Simulation summary

compound	symmetry	case	functional	result	measured
hafnium tin selenide HfSn2Se6	-	2D form, under an in-plane biaxial strain of -0.75%	revPBE	E_vac − E_VBM 5.57 eV	-
chalcopyrite CuGaSe2	I-42d	+0.5% uniaxial strain along [110]	MACE-MPA-0 (machine-learned potential)	volume per atom 22.7 Å³ per atom	unstrained CuGaSe2 (I-42d): volume 21.76 Å³/atom (293 K, diffraction)
HfZrO4 (HZO)	P-4m2	(001) plane strained biaxially by +3%	HSE06@PBE	calculated smallest direct gap 5.781 eV	-
HfB	Fm-3m	on the lattice of HfC	optB88-vdW	νH 0.308; longitudinal sound speed in the polycrystalline material 5.849 km/s; polycrystalline transverse sound velocity 3.082 km/s; Debye temperature derived from elastic moduli 441.5 K	-
LiZnP	F-43m	+2% biaxial strain in the (001) plane, other dimensions held	PBE	hole effective mass mh* harmonically averaged over directions 0.207 m0	-
Tl3AsSe3 (thallium arsenic selenide)	R3m	-	SevenNet-l3i5 (machine-learned potential)	E_f -0.33 eV atom⁻¹	-
bismuth aluminum oxide BiAlO3	R3m	-	LAK	calculated smallest direct gap 3.690 eV	-
Ga5AlP2As4	R3	at 6 GPa	HSE06@PBE	calculated VBM–CBM gap 1.85 eV	-
magnesium aluminum zirconium oxide MgAl2ZrO6	R32	-	PBEsol	E_f -3.09 eV atom⁻¹	-
hafnium titanium nitride Hf2TiN3	P-3m1	(0001) plane strained biaxially by +3%	PBE	ε⊥ (normal to the (0001) plane) -2.167 %	-
ZrN (zirconium nitride)	P63/mmc	fixed NbN cell	r2SCAN	calculated VBM–CBM gap 0.00 eV	unstrained ZrN (Fm-3m): band gap 0 eV (a metal, no gap)
Mn2Co5Ni	P4/mmm	-	PET-OMat-S (machine-learned potential)	minimum optical phonon frequency ω_min at the Γ point (imaginary modes negative) 91.35 1/cm	-
beta-SnS	Cmcm	-1.2% uniaxial strain along [001]	mBJ	me* 0.23 m0	unstrained SnS (orthorhombic, Pnma): electron mass 0.45 m_e (density-of-states)
cobalt zinc oxide Co3Zn2O8	P63mc	(0001) plane strained biaxially by -0.5%	r2SCAN	ε⊥ (normal to the (0001) plane) 0.538 %	-
lutetium ruthenium carbide LuRu3C	Pm-3m	(110) plane strained biaxially by +1.2%	r2SCAN	mass per unit volume 11.58 g/cc; mean distance to the closest neighbouring atom 2.226 Å; shortest Lu–neighbor distance in the first coordination shell 2.880 Å; maximum first-shell Lu–neighbour separation r_max 2.938 Å; ε⊥ (normal to the (110) plane) -0.807 %	-
Mg4SSe2Te	Pm	-	PET-OMat-S (machine-learned potential)	E_f -1.18 eV atom⁻¹	-